DFT results

r2SCAN predicts that the La-Cu-Al-Ga compound LaCuAl2Ga in No. 107 has a mean density of states in a window of roughly ±0.2 eV centred on EF of 0.271 states/eV per atom. PBEsol gives the Hf-Ti-Ni-W compound HfTiNi2W2 in No. 44 a mean density of states in a window of roughly ±0.2 eV centred on EF of 1.247 states/eV per atom. r2SCAN gives the Ni-Cu-Pt compound NiCu2Pt in No. 123 (in the unit cell of NiCu2In) a mean density of states in a window of roughly ±0.2 eV centred on EF of 1.007 states/eV per atom, a ⟨vF⟩ of 3.234 10⁵ m/s, a spin polarisation of the electronic states near the Fermi level of -50.30 % and a largest atomic spin magnetic moment of 0.522 Bohr magnetons. MS1 predicts that Ti3VC2Ga2 in No. 156 has a mean density of states in a window of roughly ±0.2 eV centred on EF of 0.411 states/eV per atom. PBEsol predicts that Sc2PN in No. 123 (at a pressure of 1.5 GPa) has a mean density of states in a window of roughly ±0.2 eV centred on EF of 0.080 states/eV per atom. LDA predicts that Z-phase TaCrN in P4/nmm (-1.5% biaxial strain in the (001) plane) has a mean density of states in a window of roughly ±0.2 eV centred on EF of 0.337 states/eV per atom. r2SCAN predicts that the Au-Pt compound AuPt2 in No. 164 has a mean density of states in a window of roughly ±0.2 eV centred on EF of 1.126 states/eV per atom, a ⟨vF⟩ of 4.319 10⁵ m/s, a G_VRH of 44.72 GPa, a VRH-averaged elastic modulus E of 126.0 GPa, an elastic stiffness c11 of 331.8 GPa and an elastic stiffness c12 of 194.0 GPa. LDA gives antiperovskite Mn3InN in Pm-3m a mean density of states in a window of roughly ±0.2 eV centred on EF of 0.821 states/eV per atom, a spin polarisation of the electronic states near the Fermi level of -19.23 % and a largest atomic spin magnetic moment of 0.955 Bohr magnetons. r²SCAN+SOC gives the Ag-Cu-Au-Sn compound AgCu2AuSn2 in No. 107 (sheared by +5.4% between the [110] and [001] axes) a mean density of states in a window of roughly ±0.2 eV centred on EF of 0.305 states/eV per atom. vdW-DF-cx predicts that CuHfP2 in P4/nmm (remark: doubtful: the average over energy may be far from the value at the Fermi level itself, and can even change the other way) has a mean density of states in a window of roughly ±0.2 eV centred on EF of 0.307 states/eV per atom. r2SCAN predicts that Pb2CdSnTe4 (lead cadmium tin telluride) in No. 99 ((110) biaxial strain, ε = -1.6%) has a mean density of states in a window of roughly ±0.2 eV centred on EF of 0.070 states/eV per atom, an E_strained − E_unstrained of 6.451 meV/atom and a direction-averaged in-plane stress σip (positive for tension) of -2.079 GPa. LDA+U gives MgLaPtGe2 (magnesium lanthanum platinum germanide) in No. 119 a mean density of states in a window of roughly ±0.2 eV centred on EF of 0.246 states/eV per atom. MS-B86bl predicts that Sc3C (scandium carbide) in No. 193 has a mean density of states in a window of roughly ±0.2 eV centred on EF of 1.510 states/eV per atom. r2SCAN gives the Ag-Co compound AgCo7 in No. 123 (remark: doubtful: two programs disagree under PBEsol) a mean density of states in a window of roughly ±0.2 eV centred on EF of 0.714 states/eV per atom and a spin polarisation of the electronic states near the Fermi level of -66.67 %. HISS gives rock-salt GaAs in Fm-3m a mean density of states in a window of roughly ±0.2 eV centred on EF of 0.461 states/eV per atom and a ⟨vF⟩ of 10.11 10⁵ m/s. optB88-vdW predicts that SrY2P in R-3m has a mean density of states in a window of roughly ±0.2 eV centred on EF of 1.062 states/eV per atom and a ⟨vF⟩ of 2.217 10⁵ m/s. r²SCAN+rVV10 gives TiCuSiP in No. 129 (in the unit cell of ZrCuSiP) a mean density of states in a window of roughly ±0.2 eV centred on EF of 0.244 states/eV per atom. SCAN gives Ge3Si2C in P3m1 (-1% biaxial strain in the (10-10) plane) a mean density of states in a window of roughly ±0.2 eV centred on EF of 0.065 states/eV per atom. PBEsol predicts that the Y-Ti-Ru-Ag compound YTiRuAg in No. 99 (in the unit cell of YScRuAg) has a mean density of states in a window of roughly ±0.2 eV centred on EF of 0.892 states/eV per atom, a ⟨vF⟩ of 2.960 10⁵ m/s, an orientationally averaged unscreened plasma frequency of 3.721 eV, an intraband plasma energy for polarisation parallel to the basal plane of 3.778 eV, a Drude plasma energy ħω_p along the c axis of 3.604 eV and a product of resistivity and electron mean free path, averaged over directions of 12.60 10⁻¹⁶ Ω m². LDA predicts that the Ba-Sr-Na compound Ba2SrNa in No. 99 (in the unit cell of Ba2SrCa) has a mean density of states in a window of roughly ±0.2 eV centred on EF of 1.123 states/eV per atom and a ⟨vF⟩ of 2.819 10⁵ m/s. LDA+SOC predicts that VSe (vanadium selenide) in No. 194 ((0001) biaxial strain, ε = -1.6%) (remark: not the ground state) has a mean density of states in a window of roughly ±0.2 eV centred on EF of 1.331 states/eV per atom, a largest atomic spin magnetic moment of 2.007 Bohr magnetons and a magnitude of the largest atomic orbital magnetic moment of 0.044 Bohr magnetons. PBEsol gives Heusler TiCo2Al in Fm-3m (+1.2% biaxial strain in the (001) plane) a mean density of states in a window of roughly ±0.2 eV centred on EF of 0.503 states/eV per atom, a ⟨vF⟩ of 2.855 10⁵ m/s, a spin polarisation of the electronic states near the Fermi level of 56.90 %, a largest atomic spin magnetic moment of 0.577 Bohr magnetons, an E_strained − E_unstrained of 3.193 meV/atom and a direction-averaged in-plane stress σip (positive for tension) of 3.585 GPa. Measurements on unstrained TiCo2Al (Fm-3m) find an ordered moment of 0.35 μB (for Co). rSCAN gives Ti3MoC2As2 in No. 156 a mean density of states in a window of roughly ±0.2 eV centred on EF of 0.236 states/eV per atom. LDA gives the Ir-Co-Ni compound Ir2CoNi in No. 12 (+1.5% axial strain in the [100] direction) a mean density of states in a window of roughly ±0.2 eV centred on EF of 1.526 states/eV per atom, a ⟨vF⟩ of 3.029 10⁵ m/s, a spin polarisation of the electronic states near the Fermi level of -9.69 % and a largest atomic spin magnetic moment of 1.425 Bohr magnetons. PBEsol predicts that the V-Ag compound V5Ag in No. 65 has a mean density of states in a window of roughly ±0.2 eV centred on EF of 0.942 states/eV per atom, a G_VRH of 68.21 GPa, a VRH-averaged elastic modulus E of 182.2 GPa, a ν_VRH of 0.335, a polycrystalline longitudinal elastic wave velocity vl of 6.097 km s⁻¹ and a speed of sound (shear waves, polycrystal) of 3.036 km s⁻¹. PBEsol gives the Fe-Ir compound Fe4Ir in No. 87 a mean density of states in a window of roughly ±0.2 eV centred on EF of 0.956 states/eV per atom, a spin polarisation of the electronic states near the Fermi level of 2.88 %, a G_VRH of 104.2 GPa, a VRH-averaged elastic modulus E of 268.4 GPa, an elastic stiffness c11 of 347.2 GPa and an elastic stiffness c12 of 128.5 GPa. rVV10+SOC gives the Ni-Ag compound Ni5Ag in No. 123 a mean density of states in a window of roughly ±0.2 eV centred on EF of 1.458 states/eV per atom, a largest atomic spin magnetic moment of 0.647 Bohr magnetons and a magnitude of the largest atomic orbital magnetic moment of 0.053 Bohr magnetons. HSE06 gives the Ca-Sc-Pd compound CaSc2Pd3 in No. 123 (in the unit cell of CaSc2Ni3) a mean density of states in a window of roughly ±0.2 eV centred on EF of 0.471 states/eV per atom. OFR2 gives the Mg-Sc-Ag compound Mg2Sc2Ag3 in No. 166 (in the unit cell of Mg2Sc2Pt3) a mean density of states in a window of roughly ±0.2 eV centred on EF of 0.517 states/eV per atom. r²SCAN+SOC predicts that Y6AlGaN2 in Fm-3m (+2.25% shear strain between [110] and [001]) has a mean density of states in a window of roughly ±0.2 eV centred on EF of 0.384 states/eV per atom, an E_strained − E_unstrained of 2.314 meV/atom and a shear stress of 1.532 GPa. r2SCAN predicts that the Hf-Ti-Al compound HfTi2Al4 in No. 139 has a mean density of states in a window of roughly ±0.2 eV centred on EF of 0.666 states/eV per atom. optB88-vdW gives the Sr-Co-Cu compound Sr2CoCu in No. 160 a mean density of states in a window of roughly ±0.2 eV centred on EF of 0.841 states/eV per atom, a ⟨vF⟩ of 2.211 10⁵ m/s, a spin polarisation of the electronic states near the Fermi level of -31.88 % and a largest atomic spin magnetic moment of 0.465 Bohr magnetons.